DFT results

rock-salt AlSb was studied in DFT (PBE), where its volume equals 23.8 Å³ per atom. Experiment gives AlSb (F-43m) a volume of 28.86 Å³/atom (diffraction).
cerium ruthenium silicide (CeRu₂Si₂) [#139] (-1% (100) biaxial strain) was studied in MACE-MPA-0 (machine-learned potential), where its volume equals 17.1 Å³ per atom. When unstrained CeRu2Si2 (I4/mmm) is measured, the volume is 17.15 Å³/atom (diffraction).
Within DFT (PBEsol), hexagonal Gd2O3 [P-3m1] (-1% uniaxial strain along [11-20]) is found to have a volume of 13.9 Å³ per atom. Experimentally, unstrained Gd2O3 (Ia-3) has a volume of 15.70 Å³/atom (diffraction).
Within PET-OMAD-S (machine-learned potential), Mg$_4$HfSiO$_8$ [C2/m] (-1% axial strain in the [010] direction) is found to have a volume of 10.7 Å³ per atom.